Simulation summary

orthorhombic VMoRhIr (space group Pmmm, No. 47), 193Ir Mössbauer parameters by r²SCAN => Ir Mössbauer isomer shift with respect to iridium metal 1.45 mm/s
orthorhombic La3ZnO6 (space group Cmc2_1, No. 36) by r²SCAN => ⟨V_Bader⟩(La) 18.8 Å3, ⟨V_Bader⟩(Zn) 11.6 Å3, ⟨V_Bader⟩(O) 15.2 Å3
orthorhombic Ti3Cu2In2 (space group Cmmm, No. 65) by r²SCAN (remark: metallic, and in good metals electrons carry most of the heat) => K/G 1.94, longitudinal sound velocity v_L 5.16 km/s, transverse elastic wave velocity v_t 2.86 km/s, mean sound velocity v_m 3.18 km/s, Debye temperature 370 K, minimum lattice thermal conductivity κ_min 0.92 W m-1 K-1
tetragonal Y3ScIr4 (space group P4/mmm, No. 123) by r²SCAN => Sc–Ir nearest-neighbor distance 2.81 Å, Y–Ir nearest-neighbor distance 2.94 Å
rhombohedral CaAu4ZnIn2 (space group R-3m, No. 166) by r²SCAN => intraband plasma frequency 6.35 eV, root mean square (RMS) electron velocity on the Fermi surface 10.3 ×10⁵ m/s, product of electrical resistivity ρ and carrier mean free path λ 12.8 ×10⁻¹⁶ Ω m², minimum plasma frequency 4.74 eV, maximum plasma frequency 7.02 eV, resistivity × MFP along the best axis 10.7 ×10⁻¹⁶ Ω m²
Fe-langasite Sr3Fe3TaSi2O14 by HSE06 => calculated band gap 4.1 eV
rhombohedral Ag5I4Cl (space group R3m, No. 160) by r²SCAN+rVV10 => distance to the convex hull 45 meV/atom, cohesive energy 2.60 eV per atom, mass per unit volume 5.49 g cm⁻³, SOC-corrected formation energy -0.291 eV per atom
triclinic C6H17Cl3GeO2P2 (space group P-1, No. 2) by r²SCAN+rVV10 => volume per atom 11 Å³/atom [lab value: volume = 11.81 Å³/atom (120 K, diffraction)]
tetragonal Zr2FeIn (space group P4/mmm, No. 123) by r²SCAN => net magnetization 0.2 μB/atom
trigonal Au5In2Sb2 (space group P-3m1, No. 164) by r²SCAN => shear elastic modulus 13.7 GPa, tensile modulus 39.0 GPa, Poisson's ratio σ 0.43, mass per unit volume 11.9 g cm⁻³, bulk modulus (K) 86.7 GPa, universal anisotropic index 12
rhombohedral CeIrH6 (space group R-3m, No. 166) by r²SCAN => distance to the convex hull 0.0 meV/atom, cohesive energy 3.71 eV per atom, mass per unit volume 7.69 g cm⁻³, SOC-corrected formation energy -0.572 eV per atom
monoclinic PtAu(SO4)2 (space group C2/m, No. 12) by r²SCAN => ⟨V_Bader⟩(Pt) 14.9 Å3, ⟨V_Bader⟩(Au) 28.5 Å3, ⟨V_Bader⟩(S) 3.7 Å3, ⟨V_Bader⟩(O) 14.5 Å3